Computed values

GGA-PBEsol predicts that monoclinic Zr2W4NbHfSi8 (Pm, #6) has an E_form of -0.44 eV per atom. PW91 predicts that As substituting for P (next to 4 In) in In4AlP5 (I-4) (1 in 15) has a calculated largest energy gap near the Fermi level of 1.000 eV and a calculated ε(lowest unoccupied) − ε(highest occupied) of 1.000 eV. In the lab, Al0.2In0.8P (P63mc) shows a band gap of 1.8 eV (nanostructure, 300 K, broad cathodoluminescence peak assigned to the shell). r2SCAN+D3(BJ) gives a freestanding sheet of monoclinic MoW2S5Se (Cm, #8) (thickness 1 layer) an electron band mass of 0.38 m₀. PBE+D3 predicts that a sheet of MgSn2O3 (C2/m) (2 layers) has a CBM depth below vacuum of 2.87 eV. rev-vdW-DF2 gives a freestanding sheet of rhombohedral CdCl2 (R-3m, #166) (3L) an ionization energy of 8.10 eV. DFT-LDA predicts that a neutral missing P atom (V(P)) (next to 3 Al and 1 Ga) in rhombohedral ordered Ga0.5Al0.5P (R3m, #160) (28-atom simulation cell, with respect to the elemental phases) (remark: doubtful: it includes the strain energy of another functional's geometry) has a formation energy E_f of 4.35 eV. r²SCAN gives a cubic Al2CoIr(110) slab (Fm-3m, #225) (12.4 Å thick film) a surface energy γ of 2.15 J m-2. GGA-PBE gives a monoclinic Al4Cu3(100) slab (C2/m, #12) (17.4 Å thick film) a WF of 4.28 eV. PBE+D3(BJ) gives monoclinic BiSb3Te6 (Pm, #6) an a-axis lattice constant of 7.456 angstrom, a cell length b of 4.298 angstrom, a lattice parameter c of 10.32 angstrom, a theoretical density of 6.930 g/cm³, a mean nearest-neighbour distance of 3.031 angstrom and a β (conventional cell) of 103.9 degrees. GGA-PBEsol gives monoclinic InGa2N3 (P21/m, #11) an average volume per atom of 12.5 Å3/atom. GGA-PBEsol predicts that a cubic AlZnPdSc(110) slab (F-43m, #216) (9.0 Å thick film) has a WF of 4.13 eV. r²SCAN predicts that monoclinic ordered CoSi0.5Ge0.5 (P21, #4) has an average volume per atom of 11.3 Å3/atom. r²SCAN predicts that Mo on the W site (Mo(W)) (next to 1 Ge and 9 Si) in orthorhombic W3GeSi5 (Fmm2, #42) (1 out of 9) has a density of states within about 0.4 eV of the Fermi energy of 0.112 states/eV per atom. PBE+D3(BJ) predicts that Al2CuO4 spinel has a magnetic moment of 0.14 μB/atom. r²SCAN gives P on the C site (P(C)) (site 1 of 4) in trigonal GeSi4C4Sn (P3m1, #156) (1 out of 12) (remark: doubtful: it includes the strain energy of another functional's geometry) a ΔE_sub of 0.92 eV. DFT-LDA gives an orthorhombic NiCoFe(010) slab (Imm2, #44) (5.2 Å thick film) a magnetic moment of 1.64 μB/atom.